First-principles data

[HSE06] stannite-type CdCu2GeTe4, Ag(Cu), 1 out of 8 (remark: doubtful): calculated maximum gap around the Fermi energy = 0.664 eV
[HSE06] 2H-CrS2 in P63/mmc: calculated maximum gap around the Fermi energy = 0.923 eV, calculated HOMO-LUMO gap = 0.923 eV
[HSE06] ZnCd4Te5 in I-4, no. 82: calculated maximum gap around the Fermi energy = 1.606 eV, calculated HOMO-LUMO gap = 1.606 eV; vs measured: ZnCd4Te5 (alloy, F-43m): band gap = 1.57 eV (300 K, optical transmission cut-on)
[r2SCAN+D3(BJ)] tetragonal SrTiO3 in I4/mcm: calculated maximum gap around the Fermi energy = 2.334 eV, calculated HOMO-LUMO gap = 2.334 eV; vs measured: band gap = 3.26 eV (perovskite, single crystal, 3 K, optical absorption)